| Crystal | Space group | Theory | Compression modulus [GPa] | lab value |
|---|---|---|---|---|
| triclinic In₄HfSn₂O₁₂ | P1, triclinic | MACE-MPA-0 (machine-learned potential) | 168 | - |
| monoclinic CaSnGe₃O₉ | C2, monoclinic | MACE-MPA-0 (machine-learned potential) | 99 | - |
| ScTiNi | P-62m | GGA-PBEsol | 117 | - |
| rhombohedral Ti₂Pt₃Cu₃ | R32, rhombohedral | EAM (force field) | 174 | - |
| monoclinic Ag₂SiTe₃ | Cc, monoclinic | MACE-MPA-0 (machine-learned potential) | 35 | - |
| hexagonal La₂O₃ | - | r²SCAN | 122 | bulk modulus 113 GPa (powder, high-pressure equation of state) |
| hexagonal CoMg₇Zn | P6̄, hexagonal | PET-OMat-S (machine-learned potential) | 43 | - |
| trigonal BaTlAs | P3m1, trigonal | GGA-PBEsol | 35 | - |
| monoclinic Cu₂Sb₂S₅ | C2/m, monoclinic | rVV10 | 37 | - |
| tetragonal TiMo₅Al₂ | P4̄m2, tetragonal | GGA-PBEsol | 218 | - |
| Ba4CaMg3Ge4 | Pm | PET-OMAD-S (machine-learned potential) | 33 | - |
| tetragonal ZrTiNb₂Ni₄Si₈ | I4mm, tetragonal | SevenNet-l3i5 (machine-learned potential) | 181 | - |
| monoclinic Hg₂Zn₂STe₃ | Cm, monoclinic | GGA-PBEsol | 49 | - |
| tetragonal YPt₃P | I4mm, tetragonal | GGA-PBEsol | 191 | - |
| orthorhombic MoCo₅Pt₆ | Immm, orthorhombic | PET-OMat-S (machine-learned potential) | 181 | - |
| cubic Mo₄Cr₃WMn₄Al₄ | P4̄3m, cubic | GGA-PBEsol | 220 | - |
| tetragonal LaYBC₂ | I4mm, tetragonal | PET-OMat-S (machine-learned potential) | 104 | - |
| tetragonal Ag₃Cu₂ | I4/mmm, tetragonal | MACE-MPA-0 (machine-learned potential) | 94 | - |
| cubic ScPt₄Au | F4̄3m, cubic | r²SCAN | 203 | - |
| Sr2Ir3CuGa4 | P-4m2 | GGA-PBEsol | 110 | - |
| monoclinic Nb₄WAl | C2/m, monoclinic | PET-OMat-S (machine-learned potential) | 166 | - |
| Nb2W2CN3 | P3m1 | GGA-PBEsol | 369 | - |
| tetragonal HfCoPt₂ | I4/mmm, tetragonal | PET-OMat-S (machine-learned potential) | 202 | - |
| orthorhombic Zr₃RuO | Cmcm, orthorhombic | r²SCAN | 167 | - |